Computed values

PET-OMat-S (machine-learned potential) predicts that Cd6HgTe7 [R3m] has a shear modulus (Hill average) of 12.74 GPa, a Young's modulus (Hill average) of 33.96 GPa, an elastic constant C11 of 54.90 GPa, an elastic constant C12 of 25.46 GPa, an elastic constant C13 of 21.57 GPa and an elastic constant C33 of 58.42 GPa. PET-OMat-S (machine-learned potential) predicts that W2Ni3Co3 [Amm2] has a shear modulus (Hill average) of 115.0 GPa, a Young's modulus (Hill average) of 300.1 GPa, a Poisson's ratio (Hill average) of 0.304, a longitudinal speed of sound in a polycrystal of 5.656 km/s, a transverse speed of sound in a polycrystal of 2.999 km/s and an elastic Debye temperature of 439.6 K. PET-MAD-S 1.6 (machine-learned potential) predicts that rhombohedral yttrium scandium nitride Y₃Sc₄N₇ [R-3m] (R-3m site ordering, fraction of unlike pairs = 43%) has a shear modulus (Hill average) of 137.7 GPa, a Young's modulus (Hill average) of 323.6 GPa, an energy relative to the R3m order of -0.833 meV/atom, a Poisson's ratio (Hill average) of 0.175, a longitudinal speed of sound in a polycrystal of 8.304 km/s and a transverse speed of sound in a polycrystal of 5.211 km/s. PBEsol+D3(BJ) predicts that wurtzite AlN (pressurized to 10 GPa) has a shear modulus (Hill average) of 119.2 GPa, a Young's modulus (Hill average) of 308.0 GPa, an elastic constant C11 of 427.6 GPa, an elastic constant C12 of 187.5 GPa and an elastic constant C13 of 154.7 GPa. In the lab, AlN (P63mc) at ambient pressure shows a shear modulus of 131 GPa (ceramic, average over several tests, plate impact tests) and a Young's modulus of 310 GPa (ceramic, 99.8% purity). In the lab, AlN (hexagonal, P63mc) at ambient pressure shows a C12 of 140 GPa (single crystal, extracted by fitting measured SAW data, surface acoustic wave velocities). In the lab, AlN (wurtzite, P63mc) at ambient pressure shows a C11 of 411 GPa (single crystal, Brillouin scattering) and a C13 of 100 GPa (300 K). PBE+D3(BJ) gives TiSSe [P3m1] (on the lattice of HfSSe) a shear modulus (Hill average) of 17.18 GPa, a Young's modulus (Hill average) of 36.91 GPa, an elastic constant C11 of 79.82 GPa, an elastic constant C12 of 8.33 GPa, an elastic constant C13 of -1.90 GPa and an elastic constant C33 of 12.08 GPa. PET-OMat-S (machine-learned potential) predicts that rhombohedral manganese telluride Mn₂Te₃ [R-3] has a shear modulus (Hill average) of 20.45 GPa, a Young's modulus (Hill average) of 51.51 GPa, a Poisson's ratio (Hill average) of 0.259, a longitudinal speed of sound in a polycrystal of 3.141 km/s, a transverse speed of sound in a polycrystal of 1.791 km/s and an elastic Debye temperature of 200.9 K. MACE-MPA-0 (machine-learned potential) gives rhombohedral ordered TiS₁.₇₅Te₀.₂₅ [R3m] a shear modulus (Hill average) of 23.89 GPa, a Young's modulus (Hill average) of 61.49 GPa, an elastic constant C11 of 81.06 GPa, an elastic constant C12 of 31.85 GPa, an elastic constant C13 of 31.47 GPa and an elastic constant C33 of 80.86 GPa. rigid-ion Morse (force field) gives tetragonal ordered Zr₀.₅Ti₀.₅O₂ [I-4m2] a shear modulus (Hill average) of 76.72 GPa, a Young's modulus (Hill average) of 203.3 GPa, an elastic constant C11 of 426.6 GPa, an elastic constant C12 of 102.7 GPa, an elastic constant C13 of 122.6 GPa and an elastic constant C33 of 245.3 GPa. As measured, Zr0.5Ti0.5O2 (alloy, Pbcn) has a Young's modulus of 161 GPa (impulse excitation on ceramics of several porosities). PET-OMat-S (machine-learned potential) gives cubic Mo1 Si1 [Pm-3m] a shear modulus (Hill average) of 60.27 GPa, a Young's modulus (Hill average) of 163.8 GPa, an elastic constant C11 of 245.9 GPa, an elastic constant C12 of 168.1 GPa, an elastic constant C44 of 80.82 GPa and a Poisson's ratio (Hill average) of 0.359. PET-OMAD-S+D3(BJ) (machine-learned potential) gives trigonal ordered In₀.₂₅Ga₀.₇₅Se [P3m1] a shear modulus (Hill average) of 21.89 GPa, a Young's modulus (Hill average) of 54.80 GPa, an elastic constant C11 of 88.78 GPa, an elastic constant C12 of 28.53 GPa, an elastic constant C13 of 14.71 GPa and an elastic constant C33 of 52.95 GPa. AM05 gives HfMn [Pm-3m] (remark: doubtful: the cell isn't fully relaxed) a shear modulus (Hill average) of 75.16 GPa, a Young's modulus (Hill average) of 197.4 GPa, an elastic constant C11 of 310.8 GPa, an elastic constant C12 of 108.7 GPa, an elastic constant C44 of 61.55 GPa and a Poisson's ratio (Hill average) of 0.313. SevenNet-l3i5 (machine-learned potential) predicts that tetragonal Fe₆CoPt intermetallic [P4/mmm] has a shear modulus (Hill average) of 57.82 GPa, a Young's modulus (Hill average) of 160.7 GPa, an elastic constant C11 of 338.5 GPa, an elastic constant C12 of 181.5 GPa, an elastic constant C13 of 217.1 GPa and an elastic constant C33 of 275.7 GPa.